(NH4)2HAsO4 (space group P21/c)
functional: r²SCAN+rVV10
cell volume per atom: 8.7 A^3/atom
experiment: volume 9.01 Å³/atom (293 K, diffraction)